DFT results

Task: estimate the HSEsol result for MgGeN2 [R3m].
Answer: calculated Eg 1.16 eV
In the lab, MgGeN2 (Pna21) shows a band gap of 4.28 eV (film, optical transmittance).

Task: estimate the PBE+D3(BJ) result for CsCl-type AuLi [Pm-3m] (+3% shear, axes [001] and [110]).
Answer: calculated Eg 0.00 eV

Task: estimate the B3LYP result for CdHgTe2 [P-4m2].
Answer: calculated Eg 0.87 eV

Q: What does PBEsol give for ordered Hg0.25Zn0.75Se [Cm]?
A: The calculated Eg is 0.49 eV.

Q: What does HSE06@PBE give for Mg3ZnO4 [P-43m] (-1.5% biaxial strain in the (001) plane, other dimensions held)?
A: The calculated Eg is 4.44 eV.

Q: What does PBE give for ZnMn3N [Pm-3m] (-3% (001) biaxial strain)?
A: The calculated Eg is 0.00 eV.

Task: estimate the r2SCAN result for In4GeTe7 [P-3m1].
Answer: calculated Eg 0.00 eV

Task: estimate the PBEsol result for MoReO6 [P6/mmm] (+2% (10-10) biaxial strain).
Answer: calculated Eg 0.00 eV

Q: What does PBE0 give for AsGa3N4 [P3m1] (at the lattice parameters of InGa3N4)?
A: The calculated Eg is 1.41 eV.

Task: estimate the r2SCAN+rVV10 result for MgCu2 [I4/mmm] (-1.5% uniaxial strain along [100]).
Answer: calculated Eg 0.00 eV
Measurements on unstrained MgCu2 (Fd-3m) find a band gap of 0 eV (a metal, no gap).

Task: estimate the PBE0@PBE result for SnGeSi2O8 [Amm2].
Answer: calculated Eg 4.42 eV

Q: What does r2SCAN give for BiAlPd6 [P4/mmm] (uniaxial strain ∥ [001]: -1.5%, transverse dimensions constant)?
A: The calculated Eg is 0.00 eV.